Calculated properties

Compound	Space group	Case	Method	Result	experiment
Mo54O	P-4m2	NM calculation	DFT-r2SCAN	formation energy 0.0 eV/atom	-
Ag2Ga2Te3S	C2	Sn on Te's site	the study of a defect (r²SCAN+rVV10, against HSE06's band edges)	defect's formation energy in mid-gap, under the growth that favours it 1.81 eV; defect's formation energy in mid-gap on its cheapest site, under the growth that favours it 1.81 eV	-
rhombohedral Al4C3	R-3m	-	r²SCAN+rVV10	volume 11 Å³/atom	volume = 11.42 Å³/atom (diffraction)
ordered CdSe0.75S0.25	Pmn21	Zn interstitial defect	the study of a defect (r²SCAN, against HSE06's band edges, with one trapped carrier's self-interaction removed)	defect's formation energy in mid-gap, under the growth that favours it 0.79 eV; interstitial's formation energy in mid-gap, from its element 0.44 eV	-
zincblende CoO(110) slab	-	-	DFT-r2SCAN	surface energy 1.1 J/m2	-
WHfO4	C2/m	-	r²SCAN+rVV10	density 10.39 g/cm³; energy above competing phases 143 meV/atom; cohesive energy 7.28 eV/atom	-
C4N6	Cmce	-	DFT-r2SCAN	theoretical band gap 1.7 eV	-
Ti3GaN2(20-21) slab	P63/mmc	-	DFT-r2SCAN	surface energy 1.8 J/m2	-
Nb8Re	I4/mmm	(310) surface	DFT-r2SCAN	work function 4.0 eV	-
TaFePt2	I4/mmm	(112) surface	RPBE	adsorption energy of CO by RPBE -1.314 eV	-
LiPt2Te3	P-3m1	(0001) surface	r²SCAN+rVV10	surface energy 0.2 J/m2	-
ordered Ba0.5Ca0.5Ga2O4	Imm2	-	DFT-r2SCAN	depth of the self-trapped hole's level 2.68 eV; hole self-trapping energy 1.004 eV	-